## Au3Cd2 (I4/mmm), on the lattice of Au3Ag2
PET-OMAD-S (machine-learned potential) results
remark: without LO-TO splitting
highest phonon wavenumber at q = 0 (without LO–TO splitting): 162 1/cm

## MgPdO3 (P6322)
SevenNet-l3i5 (machine-learned potential) results
remark: without LO-TO splitting
highest phonon wavenumber at q = 0 (without LO–TO splitting): 555 1/cm

## D022 VNi3 (I4/mmm), -1.5% biaxial strain in the (001) plane
hybrid DFT (HSE06) results
remark: without LO-TO splitting
highest phonon wavenumber at q = 0 (without LO–TO splitting): 303 1/cm

## rock-salt CaO (Fm3̄m, #225), +0.8% uniaxial strain along [110]
DFT (LDA) results
remark: without LO-TO splitting
highest phonon wavenumber at q = 0 (without LO–TO splitting): 295 1/cm
measured: unstrained CaO (Fm-3m): highest zone-centre phonon = 311 cm⁻¹

## tetragonal ZnCN₂ (I4̄2d, #122), at 4 GPa
MACE-MPA-0 (machine-learned potential) results
remark: without LO-TO splitting
highest phonon wavenumber at q = 0 (without LO–TO splitting): 2143 1/cm

## cubic ordered Zr₀.₅Hf₀.₅V₂ (F4̄3m, #216)
DFT (r2SCAN) results
remark: without LO-TO splitting
highest phonon wavenumber at q = 0 (without LO–TO splitting): 231 1/cm

## Ga6P2AsSb3 (P3m1)
PET-OMat-S (machine-learned potential) results
remark: without LO-TO splitting
highest phonon wavenumber at q = 0 (without LO–TO splitting): 336 1/cm

## hexagonal PbTe (P6₃/mmc, #194), -1.6% uniaxial strain along [11-20]
SevenNet-l3i5 (machine-learned potential) results
remark: without LO-TO splitting
highest phonon wavenumber at q = 0 (without LO–TO splitting): 97 1/cm
measured: unstrained PbTe (Fm-3m): highest zone-centre phonon = 31.69 cm⁻¹ (300 K, zone-centre TO phonon)

## hexagonal RbAlPH (P6₃mc, #186), +3% biaxial strain in the (0001) plane
DFT (r2SCAN) results
remark: without LO-TO splitting
highest phonon wavenumber at q = 0 (without LO–TO splitting): 1702 1/cm

## trigonal NbSn₃S₈ (P3̄m1, #164), at 2 GPa
rVV10 results
remark: without LO-TO splitting
highest phonon wavenumber at q = 0 (without LO–TO splitting): 330 1/cm

## AgGa3 (P4/mmm)
PET-OMat-S (machine-learned potential) results
remark: without LO-TO splitting
highest phonon wavenumber at q = 0 (without LO–TO splitting): 144 1/cm

## tetragonal Nb₂S (P4/nmm, #129), +2% uniaxial strain along [110]
rVV10 results
remark: without LO-TO splitting
highest phonon wavenumber at q = 0 (without LO–TO splitting): 301 1/cm

## rhombohedral La₂PdZnO₆ (R3̄, #148)
DFT-PBEsol results
remark: without LO-TO splitting
highest phonon wavenumber at q = 0 (without LO–TO splitting): 624 1/cm

## ZrNbMo2N4 (Pmm2)
DFT-PBEsol results
remark: without LO-TO splitting
highest phonon wavenumber at q = 0 (without LO–TO splitting): 650 1/cm

## trigonal Sn₂PtSe₆ (P3̄1m, #162), +1.5% biaxial strain in the (0001) plane
rev-vdW-DF2 results
remark: without LO-TO splitting
highest phonon wavenumber at q = 0 (without LO–TO splitting): 221 1/cm

## trigonal Pb₂SnS₂Te (P3m1, #156)
DFT (r2SCAN) results
remark: without LO-TO splitting
highest phonon wavenumber at q = 0 (without LO–TO splitting): 222 1/cm

## B1 ZrC, +2% uniaxial strain along [111], other dimensions held
rev-vdW-DF2 results
remark: without LO-TO splitting
highest phonon wavenumber at q = 0 (without LO–TO splitting): 421 1/cm
measured: unstrained ZrC (Fm-3m): zone-centre TO phonon = 13 THz (zone-centre optical mode, TO and LO not distinguished)

## triclinic Na₂YAuI₅Br (P1, #1)
PET-OMat-S (machine-learned potential) results
remark: without LO-TO splitting
highest phonon wavenumber at q = 0 (without LO–TO splitting): 184 1/cm

## monoclinic AlInGaBAs₄ (Pm, #6), at 6 GPa
DFT (r2SCAN) results
remark: without LO-TO splitting
highest phonon wavenumber at q = 0 (without LO–TO splitting): 609 1/cm

## orthorhombic ordered Si₀.₅Ge₀.₅ (Pmma, #51)
DFT (r2SCAN) results
remark: without LO-TO splitting
highest phonon wavenumber at q = 0 (without LO–TO splitting): 487 1/cm
measured: Si0.5Ge0.5 (diamond-type random alloy, Fd-3m): highest zone-centre phonon = 490 cm⁻¹ (film, 300 K, Raman scattering)

## γ-CuTi-type TiAg, +2.4% shear strain between [100] and [001]
hybrid DFT (HSE06) results
remark: without LO-TO splitting
highest phonon wavenumber at q = 0 (without LO–TO splitting): 318 1/cm

## hexagonal InSn (P6₃/mmc, #194)
DFT (r2SCAN) results
remark: without LO-TO splitting
highest phonon wavenumber at q = 0 (without LO–TO splitting): 123 1/cm

## InPO4 (F-43m)
B3LYP results
remark: without LO-TO splitting
highest phonon wavenumber at q = 0 (without LO–TO splitting): 1126 1/cm

## trigonal ScGe₂SbSe₅ (P3m1, #156)
r2SCAN+rVV10 results
remark: without LO-TO splitting
highest phonon wavenumber at q = 0 (without LO–TO splitting): 285 1/cm